Calculated properties

Compound & Symmetry & Functional & Shear modulus G [GPa] & Young's modulus E [GPa] & experiment \\
\hline
Gd2Sn2O7 & Fd-3m & r²SCAN & 99 & 251 & - \\
Ta7Fe6 & R-3m & r²SCAN & 97 & 251 & Young's modulus 257 GPa (nanoindentation) \\
zinc-blende CaTe & - & r2SCAN+rVV10 & 3.5 & 10.2 & - \\
Cu$_{3}$ScO$_{6}$ & Cmmm, orthorhombic & r2SCAN+U & 79 & 208 & - \\
MgPt$_{2}$Si$_{2}$ & P2$_{1}$/m, monoclinic & r²SCAN & 43 & 113 & - \\
Na$_{2}$SnSe$_{3}$ & P2$_{1}$/c, monoclinic & r2SCAN+rVV10 & 9 & 23 & - \\
TaCo$_{2}$Al$_{5}$ & I4/mmm, tetragonal & r²SCAN & 117 & 283 & - \\
Ti$_{2}$FeRu$_{3}$Rh$_{2}$B$_{2}$ & P2/m, monoclinic & r²SCAN & 129 & 331 & - \\
Li$_{2}$PbO$_{3}$ & C2/c, monoclinic & r²SCAN & 53 & 132 & - \\
wurtzite-derived Mg$_{2}$SbN$_{3}$ & - & r²SCAN & 64.7 & 165 & - \\
Cu2MnAl Heusler alloy & Fm-3m & r²SCAN & 54 & 143 & shear modulus 50.9 GPa (300 K, Hill average of the elastic constants measured by Michelutti et al.), Young's modulus 132.2 GPa (300 K, Hill average of the elastic constants measured by Michelutti et al.) \\
ZrTe & P$\bar{6}$m2, hexagonal & r²SCAN & 58.8 & 147 & - \\